Simulation summary

According to CHGNet 0.3.0 (machine-learned potential), TiN (remark: without LO-TO splitting) has a highest optical phonon frequency at Γ of 271 cm⁻¹. In the lab, SnSe (Fm-3m) shows a = 6.02 Å (cF8). In the lab, SnSe (orthorhombic, Pnma) shows a density of 6.179 g/cm³ (300 K). According to DFT-LDA, rock-salt SnSe (space group Fm-3m) has a lattice parameter a of 5.888 Å, a mass per unit volume of 6.431 g/cm3 and an average nearest-neighbour interatomic distance of 2.944 Å. According to HSE06@PBE, Ca2PF (space group P-3m1) has a calculated energy band gap of 1.0 eV. At the DFT-LDA level, Mg2AuAg (space group Fm-3m) (-3% biaxial strain in the (111) plane) shows a near-Fermi-level density of states (DOS, window half-width ≈ 0.2 eV) of 0.256 states/eV per atom, an avg. Fermi velocity vF of 12.86 10⁵ m/s and an average in-plane stress (σxx + σyy)/2 (tensile > 0) of -6.651 GPa. At the GGA-PBE level, TaWN2 (space group Pmm2) (-1.5% biaxial strain in the (100) plane) shows a near-Fermi-level density of states (DOS, window half-width ≈ 0.2 eV) of 0.398 states/eV per atom, an avg. Fermi velocity vF of 5.276 10⁵ m/s, an energy difference ΔE with respect to the unstrained lattice of 12.04 meV/atom and an average in-plane stress (σxx + σyy)/2 (tensile > 0) of -11.96 GPa. According to GGA-PBE, Cs2Sn2Cl3Br3 (space group P4mm) (-0.8% uniaxial strain along [100]) has a length of lattice vector c of 11.55 Å, a mass per unit volume of 3.699 g/cm3, an average nearest-neighbour interatomic distance of 3.068 Å, a smallest first-neighbour distance of tin of 2.717 Å, a longest Sn–neighbour distance in the first coordination sphere of 3.014 Å and a mean ε_trans of 0.130 %. According to GLLB-SC, Sr2TiSnO6 (space group I4/m) (+3% uniaxial strain along [110]) has a calculated direct gap Eg,dir of 4.840 eV. According to rigid-ion Morse (force field), Mg2Zn5O7 (space group R3m) has a frequency of the lowest Γ-point optical mode (negative values denote imaginary frequencies) of 39.68 cm⁻¹. When Mg0.25Zn0.75O (alloy, P63mc) is measured, the band gap is 3.83 eV (film, optical absorption). At the HSE06@PBE level, ordered Mg0.25Zn0.75O (space group P3m1) shows a calculated energy band gap of 2.8 eV. At the r²SCAN level, ordered NaTa0.5Nb0.5Se3 (space group R3) shows a hole conductivity effective mass (directional harmonic mean) of 0.754 m_0. At the RPBE level, SrAs2O6 (space group P-31m) shows an atomic volume of 14 Å³ per atom. According to GGA-PBE, Hf2VN3 (space group P-3m1) (on the lattice of Hf2ZrN3) has an average nearest-neighbour interatomic distance of 2.264 Å and an average nearest-neighbor distance at the 6-coordinate V site of 2.245 Å.